DFT results

L11 NiCu in R-3m (at 3 GPa) was studied in PBEsol, where its atomic volume equals 10.6 Å3/atom.
monoclinic Ga2AlP2Sb in #8 was studied in PET-MAD-S 1.6 (machine-learned potential), where its atomic volume equals 22.9 Å3/atom.
Within PBEsol, monoclinic Nb3WO8 in #12 (-2.25% biaxial strain in the (001) plane) is found to have an atomic volume of 11.2 Å3/atom.
Within PET-OMat-S (machine-learned potential), CaSn in Cmcm (+2% uniaxial strain along [001]) is found to have an atomic volume of 31.1 Å3/atom.
Within PET-MAD-S 1.6 (machine-learned potential), Sn3SSe2 in Cmcm is found to have an atomic volume of 27.1 Å3/atom.
Within LDA, trigonal elemental selenium in #152 is found to have an atomic volume of 23.5 Å3/atom. In the lab, it shows a volume of 26.10 Å³/atom (diffraction).
Within PBE, orthorhombic Li5PS4Cl2 in #38 (+0.75% uniaxial strain along [010]) is found to have an atomic volume of 19.0 Å3/atom.
Within PBE, tetragonal AgScTe2 in #115 (at 1 GPa) is found to have an atomic volume of 33.7 Å3/atom.